First-principles data

formula, symmetry, case, lab value, functional, mean atomic volume [A^3/atom]
hexagonal vanadium diboride, -, -, volume 7.82 Å³/atom (diffraction), LDA, 7.6
TaNbN2, P4/mmm, -, -, MACE-MPA-0 (machine-learned potential), 11.0
GST124 (GeSb2Te4), R-3m, uniaxially strained by -2.25% along [1-100], -, PBEsol, 28.7
SrPbHf2O6, P4/mmm, -, -, MACE-MPA-0 (machine-learned potential), 14.3